Calculated properties

LDA predicts that BaSrPb2Se4 (space group P2/m) has a cell volume per atom of 29.7 Å3/atom. r2SCAN predicts that Ba3MgTa2O9 (space group P-3m1) (at 6 GPa) has a cell volume per atom of 13.2 Å3/atom. As measured, Ba3MgTa2O9 (P-3m1) at ambient pressure has a volume of 13.65 Å³/atom (diffraction). PBEsol+D3 predicts that LuSbO4 (space group P2/c) (using the LuBiO4 cell parameters) has a calculated Eg (direct) of 1.702 eV. PET-OMat-S (machine-learned potential) gives CaPdP (space group P63/mmc) (biaxial ε∥ = -1%, (10-10) plane) a cell volume per atom of 20.2 Å3/atom. PET-OMat-S (machine-learned potential) gives CoRu2Al2 (space group Imm2) an incompressibility of 187 GPa. HSE06 predicts that ScCrC2 (space group P4/nmm) has a C33 of 501.2 GPa, a C44 of 82.31 GPa, a Poisson's ratio (Voigt–Reuss–Hill average) of 0.291, a longitudinal sound velocity vl (polycrystalline) of 8.544 km s⁻¹, a polycrystalline transverse sound velocity of 4.642 km s⁻¹ and a Debye temperature from elastic constants of 709.9 K. r2SCAN gives Nb5Ru (space group Cmmm) a longest Nb bond length in the first coordination shell of 3.341 Å. PBEsol gives Al2OTeCl2 (space group Pmmn) (under 1 GPa pressure) a density of states N(E) averaged over approximately EF ± 0.4 eV of 0.135 states/eV per atom. optB88-vdW predicts that LaIrCoO6 (space group P312) (under 8 GPa pressure) has a calculated band-gap energy of 0.00 eV. r2SCAN predicts that Na2SiSe3 (space group Cmc21) (biaxial ε∥ = -1%, (001) plane) has a cell volume per atom of 27.2 Å3/atom. HSEsol predicts that Pb5Si10C (space group P3m1) (using the Sn5Si10C cell parameters) has a density of states N(E) averaged over approximately EF ± 0.4 eV of 0.201 states/eV per atom. PBEsol predicts that Ta2WO8 (space group Cm) has a cell volume per atom of 14.0 Å3/atom. r2SCAN gives MnPd3Ag4 (space group Immm) (↑↓↑↓ spin stacking of (110) planes) a cell volume per atom of 16.1 Å3/atom. MACE-MPA-0 (machine-learned potential) gives Sc3RuGa3Ge2 (space group P-62m) a C44 of 69.28 GPa, a Poisson's ratio (Voigt–Reuss–Hill average) of 0.279, a longitudinal sound velocity vl (polycrystalline) of 5.136 km s⁻¹, a polycrystalline transverse sound velocity of 2.844 km s⁻¹ and a Debye temperature from elastic constants of 363.1 K. HSE06+D3 predicts that CSe2 (space group P42/mnm) (at 2 GPa, started as P41212) has a calculated band-gap energy of 2.21 eV. r2SCAN predicts that Sr6TeS4Se (space group C2/m) (under 2 GPa pressure) (remark: doubtful) has an effective mass of electrons of 0.40 m_0. SevenNet-0 (machine-learned potential) predicts that Pt3In (space group I4/mmm) (remark: doubtful: it relaxed to a cell whose proportions differ from the given one's by over 8%) has a cell volume per atom of 16.8 Å3/atom. In the lab, Pt3In (Pm-3m) shows a volume of 15.86 Å³/atom (diffraction). r2SCAN predicts that TiRuSb2O8 (space group Amm2) has a crystal density of 5.716 g/cm³, a nearest-neighbor distance averaged over all atoms of 1.957 Å, a lattice constant a of 5.383 Å, a unit cell dimension b of 3.777 Å, a cell length c of 14.87 Å and a mean bond length between the Sb site and its 6 nearest neighbours of 2.270 Å. r2SCAN predicts that TiNiSi-type MnCoSi (uniaxial strain ε = +1% along [010]) has a lattice constant a of 5.751 Å, a unit cell dimension b of 3.742 Å, a cell length c of 6.726 Å, a crystal density of 6.513 g/cm³, a nearest-neighbor distance averaged over all atoms of 2.350 Å and a shortest Si–neighbor distance in the first coordination shell of 2.250 Å. As measured, MnCoSi (Pnma) has a = 5.835 Å (powder, Guinier X-ray diffraction, on the paper's own axes). HSE06 gives TiPdGe (space group P-62m) (uniaxial strain ε = +2% along [1-100]) a calculated band-gap energy of 0.00 eV. MACE-MPA-0 (machine-learned potential) gives TiPdSi (space group Pnma) a cell volume per atom of 14.9 Å3/atom. vdW-DF2 predicts that KVO2 (space group C2/m) has a density of states N(E) averaged over approximately EF ± 0.4 eV of 0.611 states/eV per atom and a maximum local spin moment of 1.608 μB. PBEsol gives TiSn3S4Te4 (space group C2) a density of states N(E) averaged over approximately EF ± 0.4 eV of 0.412 states/eV per atom. EAM (force field) gives CoPt3Ni3 (space group Imm2) an incompressibility of 204 GPa.